DFT results

At the B3PW91 level, hexagonal MoSeTe (#186) shows a theoretical band gap of 1.42 eV. According to GW (G0W0@PBE), hexagonal La2O3 (+3% strain applied along the [11-20] axis) has a theoretical band gap of 5.06 eV. In experiments on unstrained La2O3 (hexagonal, P-3m1), the band gap is 5.8 eV. According to PBE+D3, orthorhombic GaAl6PAs6 (#44) has a theoretical band gap of 1.44 eV. According to r2SCAN+rVV10, trigonal PtSe2 (#164) (with the lattice vectors of PtS2) (remark: doubtful: it relaxed to a cell whose proportions differ from the given one's by over 8%) has a theoretical band gap of 0.00 eV. When PtSe2 (1T, P-3m1) is measured, the band gap is 0.62 eV (film, bilayer, scanning tunneling spectroscopy). At the PBE level, a sheet of WMoSe4 (+2.4% biaxial strain in its plane) shows a theoretical band gap of 1.37 eV. According to PBE, K2NiF4-type Sr2HfO4 has a theoretical band gap of 3.73 eV. According to WC, orthorhombic ScTaO4 (#65) (with the lattice vectors of AlTaO4) has a theoretical band gap of 2.61 eV. According to PBE, rhombohedral ScIn3B3 (#160) ((0001)-plane biaxial strain: +3%) has a theoretical band gap of 0.00 eV. According to PBE, tetragonal LuYAl2O6 (#123) has a theoretical band gap of 3.00 eV. At the GW (G0W0@PBE) level, rock-salt CaSe (#225) shows a theoretical band gap of 3.78 eV. In the lab, it shows a band gap of 3.85 eV (NaCl type, single crystal, 2 K, indirect, X conduction band to Γ valence band). At the BLYP level, tetragonal BaPd2PAs (#99) (under +1.5% shear between [001] and [100]) shows a theoretical band gap of 0.00 eV. At the HSE06 level, rhombohedral LaGaSc2O6 (#146) shows a theoretical band gap of 6.12 eV. According to PBEsol, calcite-type MnCO3 has a theoretical band gap of 2.13 eV. According to GW (G0W0@PBE), β-cristobalite SiO2 (#122) ((001)-plane biaxial strain: +1.5%) has a theoretical band gap of 8.77 eV. When unstrained SiO2 (phase not stated) is measured, the band gap is 9.0 eV (300 K). According to HSE06@PBE, antifluorite Rb2Se (#225) (under an applied pressure of 2 GPa) has a theoretical band gap of 2.85 eV. At the PBE level, trigonal ZnSiN2 (#156) (+0.5% strain applied along the [0001] axis) shows a theoretical band gap of 0.67 eV. At the revPBE+SOC level, CdPtAgGa (F-43m) shows a theoretical band gap of 0.00 eV. According to HSE06@PBE, cubic B4SbP3 (#215) ((110)-plane biaxial strain: +2%) has a theoretical band gap of 1.39 eV. According to PBE, trigonal MgCdZn2S4 (#156) (-2% strain applied along the [0001] axis) has a theoretical band gap of 1.66 eV. According to RPBE, trigonal ordered Hg0.5Cd0.5Se (#156) (under an applied pressure of 1 GPa) has a theoretical band gap of 0.00 eV. At the HSE06 level, a two-dimensional crystal of SnSb2Te4 (remark: doubtful: the step to a band edge, which was taken from another method's bands, may not hold here) shows a theoretical band gap of 0.76 eV. According to PBE, Li2WO4 (Fd-3m) (+2.4% biaxial strain in the (001) plane) has a theoretical band gap of 4.67 eV. In experiments on unstrained Li2WO4 (R-3), the optical gap is 4.1 eV (direct-transition Tauc fit, Kubelka-Munk Tauc plot). At the HSE06 level, cubic K2PtCl6 (#225) (with the lattice vectors of K2PtBr6) shows a theoretical band gap of 3.46 eV. At the HSE06@PBE level, trigonal ordered Sn0.25Si0.75C (#156) ((0001)-plane biaxial strain: +2%) shows a theoretical band gap of 2.08 eV. According to GLLB-SC, Ta3NbN4O4 (Cm) (-3% biaxial strain in the (100) plane) has a theoretical band gap of 3.87 eV. According to HSEsol, LaLuO3 (P3m1) has a theoretical band gap of 5.30 eV. Experimentally, LaLuO3 (Pnma) has an optical gap of 5.6 eV (at an unstated temperature, on a single crystal). According to LDA, hexagonal ordered W0.5Mo0.5N (#187) ((0001)-plane biaxial strain: +2.4%) has a theoretical band gap of 0.00 eV. According to PBEsol, trigonal CdMg2Bi2 (#164) has a theoretical band gap of 0.00 eV. According to optB88-vdW, hexagonal Ti3Ni3Ge2Si (#174) has a theoretical band gap of 0.00 eV. According to HSE06, Sc2Cl3Br3 (R3) has a theoretical band gap of 4.41 eV. At the HSEsol level, SnIn2Te4 (I-4m2) shows a theoretical band gap of 0.00 eV. According to r²SCAN, orthorhombic TaNb3As2Bi2 (#25) has a theoretical band gap of 0.00 eV.